Calculated properties

Calculations on orthorhombic Sr$_{3}$BiFe$_{4}$O$_{12}$ [Pmm2] with r2SCAN+U yield a mean atomic volume of 11.7 Å^3/atom.
Calculations on Li2TiVO5 [P4/nmm] with r2SCAN+U yield an enthalpy of formation of -2.71 eV atom⁻¹.
Calculations on rhombohedral Ag$_{2}$Pb$_{3}$Se$_{4}$ [R$\bar{3}$m] with r2SCAN+rVV10, under hydrostatic pressure yield a bulk modulus under hydrostatic pressure of 59 GPa.
Calculations on monoclinic CeOsGa [C2/m] with r2SCAN yield a calculated E$_{g}$ of 0.00 eV.
Calculations on monoclinic iron(II) perrhenate [C2/m] with r2SCAN+rVV10 yield a mean atomic volume of 14.9 Å^3/atom.
Calculations on trigonal LaMg$_{5}$P$_{4}$ [P$\bar{3}$m1] with r2SCAN yield a net magnetic moment μ of 0.00 μB/atom.
With r2SCAN, we obtain for hexagonal CrTaN$_{2}$ [P6$_{3}$/mmc] an enthalpy of formation of -1.05 eV atom⁻¹.
Calculations on monoclinic phosphorus trioxide [P2$_{1}$/m] with r2SCAN+D4 yield a mean atomic volume of 15.1 Å^3/atom. Experimentally, P4O6 (P21/m) has a volume of 16.60 Å³/atom (diffraction).
With HSE06, we obtain for orthorhombic copper indium sulfide [Pna2$_{1}$] a calculated E$_{g}$ of 1.22 eV. In experiments on CuInS2 (I-42d), the band gap is 1.5 eV (optical absorption and thermoreflectance).
With r2SCAN+rVV10, we obtain for tetragonal lithium hydrogen selenide [P4/nmm] an enthalpy of formation of -0.69 eV atom⁻¹.
With HSE06+D3, we obtain for demicheleite-(Cl) (bismuth sulfochloride) [Pnma] a net magnetic moment μ of 0.00 μB/atom.
Calculations on Cr2AsO6 [P42/mnm] with PBE yield a ρ of 5.24 g cm⁻³, an E$_{hull}$ (compound itself excluded from the hull) of 20 meV per atom, a cohesive energy of 4.96 eV atom⁻¹ and a N(E$_{F}$) of 0.18 per eV per atom.
With PBE, we obtain for hexagonal potassium chromite [P6$_{3}$mc] a ρ of 4.15 g cm⁻³, an E$_{hull}$ (compound itself excluded from the hull) of 50 meV per atom and a cohesive energy of 4.55 eV atom⁻¹.
With r2SCAN+U, we obtain for orthorhombic Ni$_{5}$Mn$_{2}$O$_{8}$ [Immm] a largest atom-resolved magnetic moment of 4.17 Bohr magnetons, a magnetisation μ$_{0M}$ of 0.47 T and a ferromagnetic stabilization energy relative to the lowest competing magnetic order of -85 meV per magnetic atom.
With r2SCAN+U, we obtain for wolframite-type MnReO$_{4}$ a ρ of 7.41 g cm⁻³, an E$_{hull}$ (compound itself excluded from the hull) of 11 meV per atom and a N(E$_{F}$) of 0.31 per eV per atom.
Calculations on hexagonal hafnium tribromide [P6$_{3}$/mcm] with r2SCAN+rVV10 yield a ρ of 5.82 g cm⁻³.